According to DFT (r2SCAN), a neutral Pd vacancy (next to 3 Al, 1 In and 9 Pd) in Pd8InAl2 (P-1) (33-atom cell) has a mean radial displacement of the defect's first coordination shell (positive outward) of -0.028 Å and a maximum displacement of a host atom from its unrelaxed position of 0.166 Å.
At the hybrid DFT (HSE06) level, a selenium dopant on a tellurium site in Pd7GaAs2Te2 (I4/mmm) (1 in 4) shows a ΔE_sub of 0.35 eV.
According to DFT (r2SCAN), the (100) surface of Nb6PtGa (I4/mmm) (4.8 Å film) has a density of electronic states g(E) within roughly 0.2 eV on either side of the Fermi level of 1.030 states/eV per atom.
According to DFT (PBEsol), RhPd2In6 (P-3m1) has a compression modulus of 97 GPa.
According to TASK, InGaTeS5 (P1) has a computed VBM–CBM gap of 2.69 eV.
At the DFT (PBEsol) level, a neutral vacancy on the scandium sublattice in ScMn2Al5 (I4/mmm) (32-atom cell, from the pure elements) shows an E_form of 2.63 eV.
According to hybrid DFT (HSE06), ScPdSi(001) (Pnma) (7.5 Å film) (remark: doubtful: it includes the strain energy of another functional's geometry) has a surface energy γ of 1.96 J m-2.
According to DFT (PBEsol), Ti2GeO6 (C2/c) (remark: doubtful) has a direction-averaged hole mass mh (harmonic mean) of 6.574 m₀.
According to DFT (r2SCAN), neutral interstitial nitrogen in CaPdIn5 (P4/mmm) (28-atom cell, from the pure elements) (remark: doubtful) has an E_form of 0.60 eV.
According to DFT (PBEsol), Sr2Pt2Sn(010) (C2/c) (8.9 Å film) has a density of electronic states g(E) within roughly 0.2 eV on either side of the Fermi level of 0.511 states/eV per atom.
According to MS0, a neutral Pb interstitial in PtPbAsO6 (P312) (27-atom cell) has a density of electronic states g(E) within roughly 0.4 eV on either side of the Fermi level of 0.229 states/eV per atom.
At the DFT (r2SCAN) level, Fe4Ir(110) (I4/m) (9.1 Å film) shows a work function of 3.82 eV.
At the DFT (r2SCAN) level, a neutral C vacancy (next to 1 Hf and 5 Ti) in HfTiC2 (P4/nmm) (32-atom cell) shows a density of electronic states g(E) within roughly 0.4 eV on either side of the Fermi level of 0.202 states/eV per atom.
At the OFR2 level, a neutral vacancy on the platinum sublattice in YPt2Zn (P4/mmm) (32-atom cell, from the pure elements) (remark: doubtful: it includes the strain energy of another functional's geometry) shows an E_form of 1.73 eV.
According to hybrid DFT (HSE06), a calcium dopant on a strontium site in BaSr2Sc2O6 (I4/mmm) (1 in 6) has a computed widest DOS gap near the Fermi level EF of 3.401 eV and a computed energy of the lowest unoccupied state relative to the highest occupied state of 3.401 eV.
At the PET-OMat-S (machine-learned potential) level, Ti6C5 (C2/m) shows an atomic volume of 11.2 Å³ per atom.
According to r²SCAN+D3(BJ)-ATM, the (11-20) surface of BaVRuO6 (P312) (5.1 Å film) (remark: not the ground state) has an electron affinity of 4.59 eV.
According to DFT (PBEsol), Li2Ba2ZrS5 (C2/m) (remark: without LO-TO splitting) has a highest-frequency Γ mode without LO–TO splitting of 458 cm⁻¹.
According to rev-vdW-DF2, the (100) surface of Mg6RhAg (I4/mmm) (9.1 Å film) has a density of electronic states g(E) within roughly 0.2 eV on either side of the Fermi level of 0.453 states/eV per atom.
According to AM05, the (110) surface of ZrTaC (C2/m) (12.1 Å film) has a work function of 2.51 eV.
At the DFT (r2SCAN) level, Fe4RuSi7 (I4/mmm) (close pair) shows a shortest Ru···Ru pair distance d_min of 2.129 Å.
At the hybrid DFT (HSE06) level, HgZn4SeTe4(010) (Cm) (6.4 Å film) shows an ionization potential of 5.78 eV.
According to r²SCAN+D3(BJ), a phosphorus dopant on a selenium site (site 6 of 7) in Hf3Zr2Se7Te3 (P3m1) (1 in 21) has a density of electronic states g(E) within roughly 0.4 eV on either side of the Fermi level of 0.149 states/eV per atom.
At the DFT (PBEsol) level, orthorhombic Cu2GeSe3(010) (5.8 Å film) shows a work function of 4.89 eV.
At the r²SCAN+SOC level, a niobium dopant on a tantalum site (site 2 of 2) in ZrTiTa2Si8 (Pmm2) (1 in 8) shows a density of electronic states g(E) within roughly 0.4 eV on either side of the Fermi level of 0.374 states/eV per atom.
According to r²SCAN+rVV10, a germanium dopant on an aluminum site in InGaAlSb3 (Amm2) (1 in 4) has a density of electronic states g(E) within roughly 0.4 eV on either side of the Fermi level of 0.330 states/eV per atom.
According to DFT (PBEsol), a rhodium dopant on a copper site in Au3Cu (Pm-3m) (1 in 8) has a ΔE_sub of 0.70 eV.
According to vdW-DF-cx, Ca4Au3Bi (R-3m) has a density of electronic states g(E) within roughly 0.4 eV on either side of the Fermi level of 0.507 states/eV per atom.
In experiments on TaGe2 (P6422), the volume is 15.79 Å³/atom (diffraction). At the SCAN level, C40 TaGe2 (P6422) shows an atomic volume of 15.7 Å³ per atom.
At the PET-OMat-S (machine-learned potential) level, neutral interstitial helium in Rb2VBr6 (Fm-3m) (36-atom cell, from the pure elements) shows an E_form of 0.31 eV.
At the vdW-DF2 level, InGa2Al3Sb6 (R3) (remark: doubtful: it includes the strain energy of another functional's geometry) shows a formation energy of -0.17 eV/atom.
According to DFT (PBEsol), In substituting for Zn (6-fold site) in Ti3Zn3N (Fd-3m) (1 in 12) has a density of electronic states g(E) within roughly 0.4 eV on either side of the Fermi level of 0.699 states/eV per atom.